First-principles data

crystal	space group	method	result	measured
CoFe₂	Cmmm, orthorhombic	r²SCAN	rate of change of the top mode's frequency with pressure 3.3 cm-1/GPa; Grüneisen parameter of the highest-frequency mode 2.06; γ_min for phonon modes with ω ≥ 50 cm-1 1.17; bulk modulus B 198 GPa	-
YRh2PtB	P4/mmm	r²SCAN	rate of change of the top mode's frequency with pressure 5.9 cm-1/GPa; Grüneisen parameter of the highest-frequency mode 2.05; γ_min for phonon modes with ω ≥ 50 cm-1 1.7; bulk modulus B 197 GPa	-
Fe₄MnSiB₂	I4/mcm, tetragonal	r²SCAN	rate of change of the top mode's frequency with pressure 4.2 cm-1/GPa; Grüneisen parameter of the highest-frequency mode 1.44; γ_min for phonon modes with ω ≥ 50 cm-1 0.75; bulk modulus B 206 GPa	-
ordered Ga₀.₅Al₀.₅Sb	P-4m2, tetragonal	r²SCAN+rVV10	rate of change of the top mode's frequency with pressure 6.3 cm-1/GPa; Grüneisen parameter of the highest-frequency mode 1.08; γ_min for phonon modes with ω ≥ 50 cm-1 -1.9; bulk modulus B 57 GPa	-
GaCr₂C	P6₃/mmc, hexagonal	r²SCAN	rate of change of the top mode's frequency with pressure 4.5 cm-1/GPa; Grüneisen parameter of the highest-frequency mode 0.93; γ_min for phonon modes with ω ≥ 50 cm-1 0.57; bulk modulus B 147 GPa	bulk modulus = 188 GPa (powder, synchrotron XRD in a diamond anvil cell to 50 GPa)
CdTe	-	r²SCAN+rVV10	rate of change of the top mode's frequency with pressure 6.0 cm-1/GPa; Grüneisen parameter of the highest-frequency mode 1.80; γ_min for phonon modes with ω ≥ 50 cm-1 1.8; bulk modulus B 42 GPa	bulk modulus = 42.4 GPa (cubic, 298 K)
BaSc₂Se₄O₁₂	P-1, triclinic	r²SCAN	rate of change of the top mode's frequency with pressure 2.3 cm-1/GPa; Grüneisen parameter of the highest-frequency mode 0.10; γ_min for phonon modes with ω ≥ 50 cm-1 0.0; bulk modulus B 37 GPa	-
ordered HgSn₀.₅Si₀.₅P₂	I-4, tetragonal	r²SCAN	rate of change of the top mode's frequency with pressure 8.7 cm-1/GPa; Grüneisen parameter of the highest-frequency mode 1.44; γ_min for phonon modes with ω ≥ 50 cm-1 0.81; bulk modulus B 74 GPa	-
Ru₂CuO₆	P4₂/mnm, tetragonal	r²SCAN	rate of change of the top mode's frequency with pressure 4.6 cm-1/GPa; Grüneisen parameter of the highest-frequency mode 1.21; bulk modulus B 195 GPa	-
Nb₂BaO₆	C222₁, orthorhombic	r²SCAN	rate of change of the top mode's frequency with pressure 2.1 cm-1/GPa; Grüneisen parameter of the highest-frequency mode 0.22; γ_min for phonon modes with ω ≥ 50 cm-1 -3.2; bulk modulus B 94 GPa	-
GdCu4Ag	F-43m	r²SCAN	rate of change of the top mode's frequency with pressure 5.5 cm-1/GPa; Grüneisen parameter of the highest-frequency mode 2.37; γ_min for phonon modes with ω ≥ 50 cm-1 1.0; bulk modulus B 117 GPa	-
L12 CuPd₃	-	r²SCAN	rate of change of the top mode's frequency with pressure 3.1 cm-1/GPa; Grüneisen parameter of the highest-frequency mode 2.43; γ_min for phonon modes with ω ≥ 50 cm-1 2.2; bulk modulus B 179 GPa	-